How well do first-principles methods describe KGdMo2O8 (Pbcn)?

Volume: calculated: r²SCAN 15.72 Å³/atom | expt.: 15.51 Å³/atom (293 K, diffraction)